DFT results

| crystal | symmetry | functional | Vickers hardness predicted by an empirical model [GPa] | longitudinal acoustic velocity (polycrystalline average) [km s⁻¹] | transverse sound velocity v<sub>t</sub> of the polycrystalline aggregate [km s⁻¹] | Θ<sub>D</sub> (elastic) [K] | experimental value |
|---|---|---|---|---|---|---|---|
| c-boron nitride | - | PET-MAD-S 1.6 (machine-learned potential) | 55.75 | 15.59 | 10.24 | 1853 | Vickers hardness 66 GPa, longitudinal speed of sound 16365 m/s (cubic, polycrystal, sintered single-phase compact), transverse speed of sound 10780 m/s, or 10.78 km/s (zincblende, orientational average, from measured elastic moduli), Debye temperature 1730 K (cubic, zinc blende) |
| SC16 gallium monoarsenide | Pa-3 | PET-OMat-S (machine-learned potential) | 5.460 | 4.366 | 2.570 | 302.9 | GaAs (F-43m): longitudinal speed of sound 5.24 km/s, transverse speed of sound 3.35 km/s (300 K); GaAs (cubic, F-43m): Debye temperature 345 K (300 K); GaAs (phase not stated): Knoop hardness 750 kgf/mm² (single crystal, 25 g indentation load) |
| ordered InSb<sub>0.75</sub>P<sub>0.25</sub> | P-43m | PET-OMAD-S (machine-learned potential) | 2.973 | 3.642 | 1.885 | 197.8 | - |
| gallium(III) antimonide | - | PBE+D3(BJ) | 4.676 | 4.088 | 2.386 | 255.8 | Knoop hardness 4.48 GPa (sphalerite, varies by 0.27 GPa with indenter orientation), longitudinal speed of sound 4.3 km/s, transverse speed of sound 2.52 km/s, Debye temperature 266 K (zincblende, 300 K) |
| cubic boron monophosphide | - | GFN1-xTB (tight binding) | 20.38 | 10.88 | 6.823 | 977.9 | microindentation hardness 32 GPa (sphalerite, 100 g load), Debye temperature 985 K |
| In4N3P | P-43m | PET-OMAD-S (machine-learned potential) | 5.893 | 5.054 | 2.501 | 320.6 | - |
| ordered InSb<sub>0.25</sub>As<sub>0.75</sub> | P-43m | PBEsol | 3.637 | 3.866 | 2.071 | 222.2 | - |
| zinc-blende InSb | F-43m | optB86b-vdW | 2.828 | 3.421 | 1.841 | 186.1 | Knoop hardness 2.2 GPa (sphalerite, 25 g load), longitudinal speed of sound 3.4 km/s, transverse speed of sound 1.91 km/s (293 K), Debye temperature 200 K (calorimetric, limit at 0 K) |